[r2SCAN meta-GGA] ordered Sc0.25Al0.75N (Cm, No. 8): isotropic average of the static dielectric tensor = 9.6, mean polar optical phonon energy = 104 meV, ⟨ħω_ph⟩ = 60 meV [lab value: Sc0.25Al0.75N (wurtzite, P63mc): static permittivity 12.5 (film, along c, impedance spectroscopy)]
[r2SCAN meta-GGA] ZnScRhO4 (Imma): isotropic average of the static dielectric tensor = 12.7, mean polar optical phonon energy = 62 meV, ⟨ħω_ph⟩ = 46 meV